Task: estimate the HSEsol result for Ba4 Cu2 O3 S3 (Cm, no. 8).
Answer: computed band-gap energy 0.58 eV

Q: What does MACE-MPA-0+D3(BJ) (machine-learned potential) give for Zn₂ScAl₃O₈ (zinc scandium aluminum oxide) (Cm, no. 8)?
A: The cell volume per atom is 10.4 Å^3/atom.

Task: estimate the rev-vdW-DF2 result for chromium phosphorus tetrasulfide (C2/m, no. 12) (-2.25% biaxial strain in the (001) plane).
Answer: total magnetic moment per atom 0.50 μ_B/atom

Task: estimate the GFN1-xTB (tight binding) result for SnSi₅ (tin silicide) (P3m1, no. 156) (+1.2% biaxial strain in the (0001) plane) (remark: without LO-TO splitting).
Answer: top zone-centre optical mode 463 cm-1

Q: What does PET-OMat-S (machine-learned potential) give for Ge1 Pb12 Sn1 (R3m, no. 160)?
A: The cell volume per atom is 41.5 Å^3/atom.

Q: What does MACE-MPA-0 (machine-learned potential) give for Cu2AlGaO4 (P-3m1)?
A: The Hill-averaged shear modulus G_H is 64.23 GPa, the VRH-averaged elastic modulus E is 168.8 GPa, the second-order elastic constant C11 is 232.9 GPa, the second-order elastic constant C12 is 79.47 GPa, the second-order elastic constant C13 is 86.83 GPa and the second-order elastic constant C33 is 445.0 GPa.

Q: What does PBE+D3 give for indium(II) telluride-II (at 6 GPa) (remark: without LO-TO splitting)?
A: The top zone-centre optical mode is 113 cm-1.

Q: What does PBEsol+D3(BJ) give for Cl1 H1 Na2 (R3̄m, no. 166) (-2.4% biaxial strain in the (0001) plane)?
A: The total (electronic + ionic) dielectric constant is 6.9.

Task: estimate the PBE+D3(BJ) result for Hf4 S7 Se1 (P3m1, no. 156).
Answer: bulk modulus B 38 GPa

Q: What does PBEsol+D3(BJ) give for GaAlN₂ (gallium aluminum nitride) (R3m, no. 160)?
A: The cell volume per atom is 11.0 Å^3/atom.

Task: estimate the r2SCAN result for calcite-type gallium orthoborate (+2.4% biaxial strain in the (0001) plane, other dimensions held) (remark: doubtful).
Answer: hole conductivity effective mass (directional harmonic mean) 1.474 m_e

Q: What does PBEsol give for Ge1 O4 Si1 (Cmmm, no. 65) (+3% uniaxial strain along [010])?
A: The longest Si–neighbour distance in the first coordination sphere is 1.814 Å and the average transverse strain is -0.215 %.

Q: What does PBE0@PBE give for Ge2 N4 Si1 (Cc, no. 9) (-0.75% biaxial strain in the (001) plane)?
A: The computed lowest direct band-gap energy E_dir is 5.089 eV.

Task: estimate the PET-MAD-S 1.6 (machine-learned potential) result for Tl4Ga4Se6TeS (Amm2) (remark: without LO-TO splitting).
Answer: top zone-centre optical mode 324 cm-1

Task: estimate the PBE0@PBE result for Cd2 S2 Se1 Zn1 (I4̄m2, no. 119) (+0.5% biaxial strain in the (001) plane).
Answer: computed lowest direct band-gap energy E_dir 2.728 eV

Task: estimate the PBE result for As4 Mg2 Si1 Sn1 (C2, no. 5).
Answer: hole conductivity effective mass (directional harmonic mean) 0.179 m_e

Task: estimate the PBE result for wurtzite CdTe (P63mc) (started as wurtzite).
Answer: Hill-averaged shear modulus G_H 12.99 GPa, VRH-averaged elastic modulus E 34.69 GPa, second-order elastic constant C11 53.37 GPa, second-order elastic constant C12 28.33 GPa and second-order elastic constant C13 22.38 GPa
As measured, CdTe (F-43m) has a shear modulus of 14.2 GPa and a Young's modulus of 37.3 GPa.

Task: estimate the LDA result for MgMnO₂ (magnesium manganese oxide) (P4/mmm, no. 123) (remark: not the ground state; doubtful: it includes the strain energy of another functional's geometry).
Answer: ΔH_f -1.99 eV/atom

Q: What does PBEsol give for face-centered cubic gold (at 4 GPa)?
A: The cell volume per atom is 16.6 Å^3/atom.
When Au (Fm-3m) at ambient pressure is measured, the volume is 16.88 Å³/atom (293 K, diffraction).

Q: What does PET-OMat-S (machine-learned potential) give for InGa2AlSb4 (Cm)?
A: The cell volume per atom is 31.7 Å^3/atom.

Task: estimate the PET-MAD-S 1.6 (machine-learned potential) result for Ti₂ZrN₃ (titanium zirconium nitride) (P2/m, no. 10) (remark: without LO-TO splitting).
Answer: top zone-centre optical mode 585 cm-1

Task: estimate the PBE result for CO2 (C2).
Answer: computed band-gap energy 7.53 eV

Q: What does PBE+D3(BJ) give for InS (P63/mmc)?
A: The bulk modulus B is 30 GPa.

Task: estimate the PET-OMAD-S (machine-learned potential) result for AlGaP₂ (aluminum gallium phosphide) (P4̄m2, no. 115) (-0.75% uniaxial strain along [110]).
Answer: cell volume per atom 20.2 Å^3/atom